First-principles data

With optB88-vdW, we obtain for rhombohedral Zn2SeTe (R3m) an atomic volume of 26.9 Å³/atom.
With PET-MAD-S 1.6 (machine-learned potential), we obtain for TaSi7C8 (R3m) (+2.4% uniaxial strain along [0001]) an atomic volume of 11.0 Å³/atom.
Calculations on tetragonal NiSiF6 (P4/mmm) with rev-vdW-DF2 yield an atomic volume of 14.7 Å³/atom.
With DFT (PBE), we obtain for hexagonal intermetallic Au2In (P63/mmc) an atomic volume of 19.7 Å³/atom.
With PET-OMat-S (machine-learned potential), we obtain for hexagonal lanthanum cadmium germanide (LaCdGe) (P-6m2) an atomic volume of 26.1 Å³/atom.
With optB88-vdW, we obtain for D022 Al3Mo an atomic volume of 15.4 Å³/atom. When Al3Mo (Cm) is measured, the volume is 15.11 Å³/atom (diffraction).
With PBE+D3(BJ), we obtain for trigonal PtTiSe2Te2 (P3m1) an atomic volume of 22.9 Å³/atom.
With PET-OMat-S (machine-learned potential), we obtain for TiZrO4 (I-4m2) an atomic volume of 13.1 Å³/atom.
Calculations on orthorhombic Sn2GeSiO8 (Cmm2) with PET-OMat-S (machine-learned potential) yield an atomic volume of 10.7 Å³/atom.
Calculations on tetragonal Al2PSb (P4/mmm) (under 1.5 GPa) with PET-OMAD-S (machine-learned potential) yield an atomic volume of 19.3 Å³/atom.
Calculations on trigonal Y2PTe2S (P-3m1) (under 2 GPa) with DFT (PBE) yield an atomic volume of 23.9 Å³/atom.
Calculations on HfZrSn2S8 (C2/m) (+0.5% uniaxial strain along [010]) with DFT (r2SCAN) yield an atomic volume of 23.7 Å³/atom.
With PET-OMat-S (machine-learned potential), we obtain for hexagonal potassium silver selenide (K5AgSe3) (P-62m) an atomic volume of 37.8 Å³/atom.
Calculations on monoclinic Hf2SSe3 (C2) with DFT (PBE) yield an atomic volume of 33.5 Å³/atom.
With DFT (r2SCAN), we obtain for WPt (Pmma) an atomic volume of 15.3 Å³/atom.
With DFT (r2SCAN), we obtain for MnP-type NiSi (Pnma) (+2.4% axial strain in the [001] direction) an atomic volume of 12.0 Å³/atom. In the lab, unstrained NiSi (Pnma) shows a volume of 12.15 Å³/atom (diffraction).